First-principles data

formula & symmetry & case & experiment & theory & remark & result \\
\hline
trigonal CdHgTe$_2$ & P3m1 & - & - & r2SCAN & - & theoretical lowest direct band-gap energy E$_{dir}$ 0.190 eV \\
K4H2O2BrCl & Pm & - & - & EV93 & - & electron effective mass 0.48 m_0 \\
monoclinic In$_2$AlGaN$_3$As & Pm & - & - & HSE06 & - & enthalpy of formation -0.2 eV per atom \\
Ru2NiAl3 & P-3m1 & - & - & r2SCAN & - & cell parameter a 4.165 Å; lattice parameter c 5.080 Å; density 7.436 g/cm³; mean nearest-neighbour distance 2.521 Å; shortest Ni nearest-neighbour distance 2.540 Å; longest Ni bond length in the first coordination shell 2.554 Å \\
tetragonal Mg$_5$CdPt$_4$Au$_2$ & I4/mmm & - & - & r2SCAN+rVV10 & - & volume 16 Å^3/atom \\
Ca4IrN4Rh2Ru & Fmmm & - & - & RPA@r2SCAN & - & ΔE$_{mix}$ vs. Pmmm Ca$_2$IrRhN$_2$ and Pmmm Ca$_2$RuRhN$_2$ -8.287 meV/atom \\
rhombohedral La$_2$OCl & R-3m & - & - & PBEsol & - & Debye temperature from elastic wave velocities 303.8 K \\
A15 Zr$_3$Sn & - & - & volume = 22.31 Å³/atom (diffraction) & MS-B86bl & - & volume 22 Å^3/atom \\
ilmenite-type ZnSnO3 & R-3 & +1.5% biaxial strain in the (0001) plane & - & r2SCAN & - & lowest q = 0 optical phonon frequency ν$_{opt}$ (minus sign if imaginary) 112.0 cm-1; average electronic part of the relative permittivity 4.342; long-wavelength index of refraction (isotropic average) 2.084; birefringence Δn (n$_e$ − n$_o$) -0.088 \\
monoclinic Pb$_2$TeBrCl & C2/m & - & - & r2SCAN+rVV10 & - & directionally averaged hole effective mass (harmonic mean) 0.897 m_0; ω$_{max}$(Γ) of the simulation cell 162.2 cm-1; ΔE$_{mix}$ vs. R-3m Pb$_2$TeBr$_2$ and R-3m Pb$_2$TeCl$_2$ 1.760 meV/atom \\
monoclinic niobium diphosphide & C2/m & under uniaxial strain of +3.6% in the [010] direction & - & PBEsol & without LO-TO splitting & ω$_{max}$(Γ) 446 cm-1 \\
trigonal Cs$_6$OTe$_2$ & P-3m1 & - & - & SOGGA11-X & - & theoretical bandgap 3.7 eV \\
rhombohedral Sn$_4$STe$_3$ & R-3m & uniaxially strained by +2% along [11-20], zero transverse strain & - & r2SCAN0+SOC & doubtful: the cells may be in different spin or electronic states, so their differences needn't come from the stated change & theoretical lowest direct band-gap energy E$_{dir}$ 0.529 eV; E(ε) − E(0) 3.267 meV/atom; uniaxial tensile stress (negative in compression) 1.817 GPa \\
Mg2Cd4ZnTe7 & R3m & - & - & HSE12s & - & theoretical bandgap 1.9 eV \\
rhombohedral lead metastannate & R-3 & in the CdSnO$_3$ lattice & - & PBEsol & - & lowest q = 0 optical phonon frequency ν$_{opt}$ (minus sign if imaginary) 100.9 cm-1 \\
TaNbBi2O10 & Amm2 & - & - & PBEsol & - & electron effective mass 0.93 m_0 \\
tetragonal Co$_2$PdPt$_5$ & I4/mmm & under uniaxial strain of -1.2% in the [001] direction & - & PBEsol & - & volume 14 Å^3/atom \\
orthorhombic Mn$_3$Mo & Immm & -0.8% biaxial strain parallel to (001) & - & PBEsol+DMFT & - & largest long-lived d-shell local moment in the paramagnetic state 1.452 Bohr magnetons; maximum equal-time d-shell moment 2.404 Bohr magnetons; mass enhancement factor 2.699 \\
hcp calcium metal & - & - & - & r2SCAN & without LO-TO splitting & ω$_{max}$(Γ) 155 cm-1 \\
tetragonal Zn$_4$SSe$_2$Te & I-42m & - & - & AM05+U & - & lowest q = 0 optical phonon frequency ν$_{opt}$ (minus sign if imaginary) 71.78 cm-1 \\
trigonal Ti$_6$O & P-31m & under uniaxial strain of -1% in the [11-20] direction & - & GFN1-xTB (tight binding) & without LO-TO splitting & ω$_{max}$(Γ) 316 cm-1 \\
tetragonal Pb$_6$CdS$_7$ & I4/mmm & - & - & PBEsol & without LO-TO splitting & ω$_{max}$(Γ) 283 cm-1 \\
monoclinic Sr$_2$CaZr$_3$N$_6$ & C2/m & - & - & PBEsol & - & compression modulus 166 GPa \\
orthorhombic CsAuZnSe$_2$ & Cmme & - & - & DSH & - & theoretical bandgap 3.5 eV \\
orthorhombic Mo$_2$NiRh & Cmmm & - & - & LDA & - & volume 13 Å^3/atom \\
tetragonal Fr$_2$CdH$_4$ & I4/mmm & under +3.6% shear between [001] and [110] & - & r2SCAN & without LO-TO splitting & ω$_{max}$(Γ) 1095 cm-1 \\
Bi2Sb2SSeTe4 & Cm & +2% uniaxial strain along [001] & - & rVV10 & - & lowest q = 0 optical phonon frequency ν$_{opt}$ (minus sign if imaginary) 34.71 cm-1 \\
cubic Ba$_2$OsH$_6$ & Fm-3m & - & - & r2SCAN+D3(BJ)-ATM & - & enthalpy of formation -0.7 eV per atom \\
orthorhombic Hf$_2$N$_2$S & Immm & - & - & MACE-MPA-0+D3(BJ) (machine-learned potential) & - & volume 16 Å^3/atom \\
monoclinic K$_2$Cd$_2$OSe$_2$ & C2/m & +1.5% biaxial strain parallel to (010) & - & r2SCAN & without LO-TO splitting & ω$_{max}$(Γ) 564 cm-1 \\
trigonal ReMoS$_3$Te & P3m1 & external pressure of 1.5 GPa & - & rVV10 & - & lowest q = 0 optical phonon frequency ν$_{opt}$ (minus sign if imaginary) 27.44 cm-1 \\
cubic LiScC & F-43m & - & - & PBEsol & - & enthalpy of formation -0.3 eV per atom \\